DFT results

Task: estimate the PBEsol, harmonic result for LaZnIn3 (I4mm).
Answer: lowest optical phonon at Γ (negative if imaginary) by PBEsol 22 cm⁻¹, highest phonon at Γ without the LO shift by PBEsol 223 cm⁻¹, lowest phonon among the waves that double the cell (negative if imaginary) by PBEsol 30 cm⁻¹, most imaginary phonon (negative, or 0 if there is none) by PBEsol 0 cm⁻¹, top of the phonon spectrum by PBEsol 228 cm⁻¹ and mean phonon frequency by PBEsol 106 cm⁻¹

Task: estimate the PBE result for zirconium monophosphide (Fm-3m).
Answer: computed band gap 0.0 eV

Task: estimate the r²SCAN result for Ba1 F6 (Fddd).
Answer: volume 17 Å³/atom

Q: What does DD-r2SCANH with spin-orbit coupling give for antifluorite potassium telluride?
A: The computed band gap is 3.9 eV.

Q: What does r2SCAN+rVV10 give for C6 Ca1 Li2 P1 (P3m1)?
A: The formation energy is -0.3 eV/atom.

Task: estimate the HSE06 result for Cs2 F6 K1 Sc1 (Fm-3m).
Answer: computed least direct gap 9.17 eV

Q: What does DD-r2SCANH with spin-orbit coupling give for Br9 Na3 Sb2 (C2)?
A: The computed band gap is 2.3 eV.

Q: What does PBE give for Te7 Y1 (Pm-3m)?
A: The formation energy is -0.3 eV/atom.

Task: estimate the r2SCAN, of the electrons alone, at long wavelengths result for strontium zirconate (P4mm).
Answer: refractive index 2.040 and birefringence 0.011

Q: What does isotropic Eliashberg theory in PBEsol give for Hf1 Tc1 Ti1 (I4mm)?
A: The superconducting temperature by isotropic Eliashberg theory is 9.5 K.

Q: What does a learned potential, harmonic, on a structure that the potential relaxed and DFT didn't give for NaMg2In (Fm-3m)?
A: The lowest optical phonon at Γ (negative if imaginary) by a learned potential is 126 cm⁻¹, the highest phonon at Γ without the LO shift by a learned potential is 218 cm⁻¹, the lowest phonon among the waves that double the cell (negative if imaginary) by a learned potential is 49 cm⁻¹, the most imaginary phonon (negative, or 0 if there is none) by a learned potential is 0 cm⁻¹, the top of the phonon spectrum by a learned potential is 238 cm⁻¹ and the mean phonon frequency by a learned potential is 146 cm⁻¹.

Q: What does r2SCAN, for the best-conducting or the mean polarisation give for Mg2 Pt2 Sn1 (P3m1) (remark: above a zero of ε1 at 2.18 eV that is too damped to count)?
A: The energy of the lowest plasmon for the best-conducting or the mean polarisation is 14.74 eV.

Task: estimate the r²SCAN result for B3 La1 Mg1 Si1 (P4/mmm).
Answer: formation energy -0.6 eV/atom

Q: What does r2SCAN+D4 give for Cl3 H1 Hg4 O1 (Pm)?
A: The density is 7.22 g/cm³ and the energy above competing phases is 17 meV/atom.

Task: estimate the r2SCAN+rVV10 result for sodium tungstate (C2/c).
Answer: volume 12 Å³/atom
In the lab, Na2WO4 (Fd-3m) shows a volume of 13.59 Å³/atom (298 K, diffraction).

Task: estimate the r2SCAN+rVV10 result for Hg1 In5 Ni6 (Pmm2).
Answer: energy above competing phases 19 meV/atom and states at Fermi level 0.39 per eV per atom

Task: estimate the r²SCAN result for Ir1 Pa3 (I-42m) (without spin polarization).
Answer: formation energy -0.5 eV/atom

Task: estimate the r2SCAN+rVV10, harmonic result for Ir3 Pa3 Sb4 (I-43d) (element: Sb).
Answer: root-mean-square displacement of Sb along one axis at 298 K by r2SCAN with dispersion forces 0.069 Å

Q: What does r²SCAN give for O24 Pr4 Rh7 Sc5 (P21/c)?
A: The formation energy is -2.5 eV/atom.

Task: estimate the r²SCAN result for HfCo2B2 (I4/mmm).
Answer: volume 10 Å³/atom

Task: estimate the r²SCAN result for Bi1 In1 S4 Tl2 (P2/m).
Answer: volume 26 Å³/atom

Task: estimate the r²SCAN result for Li2 Pt1 (P-3m1).
Answer: formation energy -0.6 eV/atom

Q: What does r²SCAN give for Pa3HfCo4Sn4 (P-43m)?
A: The density is 10.64 g/cm³, the energy above competing phases is 21 meV/atom, the cohesive energy is 5.16 eV/atom and the states at Fermi level is 0.59 per eV per atom.

Q: What does r²SCAN give for Co1 P1 Th1 (I41md)?
A: The net magnetic moment is 0.0 μB/atom.